Simulation summary

formula & symmetry & system & measured & theory & remark & result \\
\hline
tetragonal Mo₃B₂ & #127 & copper on the molybdenum site (12-fold site), 1 out of 18 & - & r2SCAN & doubtful & substitution energy 0.24 eV \\
trigonal Mn₄NbTi & #164 & - & - & r2SCAN & doubtful: the cells may be in different spin or electronic states, so their differences needn't come from the stated change & elastic constant C33 375.1 GPa; elastic constant C44 51.62 GPa \\
rhombohedral InScRb₂Cl₆ & #148 & neutral hydrogen in an interstitial position, 30-atom host supercell & - & r2SCAN & - & net spin moment of the cell 1 μB \\
monoclinic ordered Sn₀.₄₃₇₅Ge₀.₃₇₅Si₀.₁₈₇₅ & #6 & neutral missing germanium atom (site 4 of 6), 32-atom cell, μi = μi(pure element) & - & r2SCAN & - & formation energy 1.04 eV \\
Ga₂La₂Mg & - & (100) surface slab, film thickness ~8 Å, plane indexed on the ordered lattice, Al replacing the outermost Ga atoms & - & LDA & - & work function 3.10 eV \\
purple gold (Al₂Au) & - & molybdenum on the gold site, 12.5% Mo substitution & - & PBEsol & - & density of states within about 0.4 eV of the Fermi level 0.352 states/eV per atom \\
rhombohedral Zn₂CdMgTe₄ & #160 & - & - & r2SCAN & - & electron effective mass 0.12 m_e \\
Zr4SnSe10 & - & sheet & - & HSE06 & - & ionization potential 6.28 eV \\
tetragonal Ir₂Zr₂La & #139 & - & - & optB88-vdW & - & density of states within about 0.2 eV of the Fermi level 0.754 states/eV per atom \\
orthorhombic MgSrBa₂Si₂ & #26 & - & - & r2SCAN & - & formation energy -0.42 eV/atom \\
trigonal Ga₂In₄AsSb₅ & #156 & neutral antisite antimony on the indium sublattice (site 1 of 4), 36-atom host supercell & - & r2SCAN+rVV10 & doubtful & net spin moment of the cell 0.222 μB; largest spin moment on one atom 0.050 μB \\
Ca4PdAu2Ag & R-3m & (11-20) surface, 5.0 Å film & - & PBEsol & - & surface energy 0.65 J/m2 \\
monoclinic GeSi₂O₆(010) surface & #15 & film 11.1 angstroms in thickness & - & PBEsol & - & electron affinity 3.41 eV \\
L12 GaFe₃(311) surface & - & film 6.5 angstroms in thickness & - & HSE06 & doubtful: it includes the strain energy of another functional's geometry & surface energy 1.93 J/m2 \\
rhombohedral Ti₃VC₃N & #160 & phosphorus on the nitrogen site, 1 out of 4 & - & TM & - & density of states within about 0.4 eV of the Fermi level 0.339 states/eV per atom \\
monoclinic ZnHgBe₂S₄(010) surface & #8 & film 5.5 angstroms in thickness & - & PBEsol & - & electron affinity 3.94 eV \\
tetragonal MnMgSi & #129 & - & - & r2SCAN & doubtful & bulk modulus 74 GPa \\
orthorhombic Mo₂W₅Ta & #55 & neutral missing tantalum atom, 32-atom cell, μi = μi(pure element) & - & r2SCAN+D3(BJ)-ATM & doubtful & formation energy 4.87 eV \\
monoclinic Ga₃In₅TeSe₇ & #6 & - & - & rVV10 & - & shear modulus (Hill average) 13.10 GPa; Young's modulus (Hill average) 33.95 GPa; Poisson's ratio (Hill average) 0.296 \\
tetragonal Zr₂N₂O(101) surface & #139 & film 11.3 angstroms in thickness & - & r2SCAN & - & computed band gap 2.40 eV \\
triclinic ordered Ta₀.₇₅Nb₀.₂₅Ir₂ & #1 & - & - & r2SCAN & - & volume 15.4 Å³/atom \\
MgCd3SeTe3 & Amm2 & S substituting for Se, 1 in 4 & - & r2SCAN & - & lattice constant a 4.541 Å; lattice constant b 9.069 Å; lattice constant c 12.79 Å; mean distance from the doped site to its 4 nearest neighbours 2.606 Å; change in volume per atom -0.757 % \\
tetragonal Ni₄Co & #87 & - & - & r2SCAN & - & magnetic moment 0.96 μB/atom \\
cubic Sn₇Ni₃ & #229 & neutral missing tin atom (7-fold site), 40-atom host supercell & - & r2SCAN & - & mean outward shift of the defect site's first shell of neighbours -0.218 Å; largest shift of a host atom 0.660 Å \\
tetragonal SnRhIrLaP(100) surface & #129 & film 8.2 angstroms in thickness & - & HSE12 & - & density of states within about 0.2 eV of the Fermi level 0.381 states/eV per atom \\
rhombohedral ordered Mg₀.₄Cd₀.₆Te(11-20) surface & #160 & film 9.2 angstroms in thickness & Mg0.4Cd0.6Te (alloy, F-43m): band gap 2.35 eV (film, 5 K) & PBEsol+D3 & - & computed band gap 1.93 eV \\
InGeTe3 & R-3 & sheet, 1 layer & - & rVV10 & - & hole mass (harmonic mean over directions) 0.228 m_e \\
orthorhombic InTiZrHf & #47 & - & - & PET-OMat-S (machine-learned potential) & - & energy of mixing from HfTi2In and HfZr2In in the P4/mmm structure 12.24 meV/atom \\
double perovskite NiMnSc₂O₆ & - & neutral missing manganese atom, 40-atom host supercell & - & r2SCAN+rVV10 & not the ground state & net spin moment of the cell 13 μB; largest spin moment on one atom 2.753 μB \\
rhombohedral Ti₂CSb(11-20) surface & #166 & film 4.8 angstroms in thickness & - & r2SCAN+rVV10 & - & density of states within about 0.2 eV of the Fermi level 0.731 states/eV per atom \\
NbIr & Pmma & (001) surface, 4.8 Å film & - & r2SCAN & - & work function 4.28 eV \\
orthorhombic ordered Cd₀.₅Zn₀.₅S(110) surface & #33 & film 10.3 angstroms in thickness & - & WC & - & electron affinity 4.28 eV \\